Simulation summary

compound	space group	system	method	atomic volume [Å³ per atom]	expt.
Cu4Sc2SiGeC2	Amm2	-	r²SCAN	13	-
HfZr5C6	C2/m	-	GGA-PBEsol	13	-
SnCa6SiO2	P4/mmm	P4/mmm order with 33% unlike pairs	GGA-PBEsol	21	-
Ag4Au	Immm	-	SevenNet-l3i5 (machine-learned potential)	18	-
Te (tellurium)	P3121	-	MS-B86bl	34	volume 33.99 Å³/atom (diffraction)
In2Al5P6As	R3m	-	LAK	23	-
Al3Pt2	P-3m1	-2.4% uniaxial strain along [0001]	r²SCAN	16	-
MgPd2Ga	Fm-3m	-	LAK	16	-
Be2CdS2Se	R3m	-	PET-OMAD-S (machine-learned potential)	18	-
HgS	R3m	-	SOGGA	25	HgS (F-43m): volume 25.05 Å³/atom (diffraction)
In2PdF5	P4/mmm	-1% biaxial strain in the (001) plane	r²SCAN	18	-
TaKSe2	P63/mmc	-	SG4	22	-
Ta3ReS8	P-6m2	+1.5% biaxial strain in the (0001) plane	rev-vdW-DF2	20	-
TiKCs2F6	Fm-3m	-1.5% biaxial strain in the (111) plane	PET-OMat-S (machine-learned potential)	20	unstrained TiKCs2F6 (Fm-3m): volume 18.93 Å³/atom (diffraction)
AgLi2Cl	Cmcm	-	GAM	20	-
GaIn3AsSb3	R3m	+0.8% biaxial strain in the (10-10) plane	GGA-PBEsol	32	-